Simulation summary

mBJ gives hexagonal zinc sulfide (at a pressure of 2.5 GPa) an electron effective mass of 0.27 m0. In the lab, ZnS (P63mc) at ambient pressure shows an electron mass of 0.28 m_e (experimental value quoted from Madelung's 1992 compilation).

r²SCAN gives zinc blende silicon carbide ((001) biaxial strain, ε = +0.5%) (remark: doubtful: the result may have an error that comes from the set-up or the analysis) an electron effective mass of 0.29 m0. Experimentally, unstrained SiC (zincblende, F-43m) has an electron mass of 0.31 m_e.

PBEsol+D3(BJ) predicts that ZnSiN2 (R3m) has an electron effective mass of 0.22 m0.

GGA-PBEsol gives trigonal ordered Mg0.5Cd0.5Se (P3m1, no. 156) (in the MgZnSe2 lattice) an electron effective mass of 0.14 m0.

GGA-PBE predicts that cubic calcium fluoride (at a pressure of 4 GPa) has an electron effective mass of 0.56 m0.

GGA-PBEsol predicts that Cu3La2AlO6 (C2/m) (remark: doubtful) has an electron effective mass of 0.93 m0.

r²SCAN predicts that half-Heusler CoZrAs has an electron effective mass of 2.22 m0.

r²SCAN+rVV10 gives rhombohedral potassium niobate (R3m, no. 160) (at a pressure of 2 GPa) an electron effective mass of 0.65 m0.

GGA-PBEsol predicts that T2-Al2MgC2 (+1% axial strain in the [11-20] direction) has an electron effective mass of 0.36 m0.

GGA-PBEsol gives tetragonal TiSiC2 (P-4m2, no. 115) an electron effective mass of 0.50 m0.

WC gives tetragonal cadmium diarsenide (CdAs2) (I4_122, no. 98) (at a pressure of 1.5 GPa) (remark: doubtful: the gap is so narrow that the bands may be inverted) an electron effective mass of 0.20 m0. In experiments on CdAs2 (I4122) at ambient pressure, the electron mass is 0.2 m_e.

vdW-DF-cx gives ScInN2 (R3m) (at 10 GPa) an electron effective mass of 0.22 m0.

GGA-PBEsol gives perovskite potassium magnesium fluoride (Pm-3m, no. 221) an electron effective mass of 0.51 m0.

GGA-PBEsol predicts that zinc-blende CdS (F-43m) has an electron effective mass of 0.11 m0. As measured, CdS (P63mc) has an electron mass of 0.2 m_e (0 K).

GGA-PBE predicts that orthorhombic PdLi2O2 (Immm, no. 71) (-2.25% axial strain in the [010] direction) has an electron effective mass of 0.83 m0.

GLLB-SC gives MgRh2O4 (Fd-3m) (on the lattice of MgAl2O4) an electron effective mass of 0.71 m0.

DFT-LDA gives hexagonal lithium phosphide (P6_3/mmc, no. 194) ((11-20) biaxial strain, ε = -1%) an electron effective mass of 0.28 m0.

GGA-PBEsol predicts that cubic ordered Cs0.25Li0.75F (Pm-3m, no. 221) has an electron effective mass of 0.62 m0.

GGA-PBEsol gives tetragonal AlGa2PSb2 (I-4m2, no. 119) an electron effective mass of 0.18 m0.

GLLB-SC gives AgNO3 (R-3c) (remark: doubtful) an electron effective mass of 4.17 m0.

DFT-LDA gives tetragonal Al2BP3 (I-4m2, no. 119) an electron effective mass of 0.33 m0.

GGA-PBEsol predicts that B3 aluminum arsenide ((111) biaxial strain, ε = -0.8%) has an electron effective mass of 0.31 m0. As measured, unstrained AlAs (F-43m) has an electron mass of 0.35 m_e (density-of-states, approximate).

GGA-PBEsol predicts that K2PtBr4 (P4/mmm) (+2% biaxial strain in the (001) plane) has an electron effective mass of 0.73 m0.

DFT-LDA predicts that wurtzite zinc oxide (P6_3mc, no. 186) has an electron effective mass of 0.15 m0. When it is measured, the electron mass is 0.28 m_e (wurtzite, isotropic).

WC predicts that BeZnS2 (P3m1) (+2% uniaxial strain along [0001]) has an electron effective mass of 0.48 m0.

GGA-PBEsol gives zinc blende gallium phosphide (F-43m, no. 216) an electron effective mass of 0.32 m0. As measured, it has an electron mass of 0.35 m_e (298 K).

DFT-LDA predicts that trigonal AlInScN3 (P3m1, no. 156) has an electron effective mass of 0.53 m0.

GGA-PBE gives trigonal ordered In0.5Al0.5P (P3m1, no. 156) ((0001) biaxial strain, ε = -4.5%) an electron effective mass of 0.36 m0.

LAK predicts that cubic strontium sulfide (SrS) (Fm-3m, no. 225) (in the CaS lattice) has an electron effective mass of 0.38 m0.

DFT-LDA gives trigonal HfSiC2 (P3m1, no. 156) an electron effective mass of 0.34 m0.

DFT-LDA predicts that Li2ClF (P4/mmm) has an electron effective mass of 0.51 m0.

revPBE gives w-aluminum nitride ((0001) biaxial strain, ε = +2%) an electron effective mass of 0.29 m0.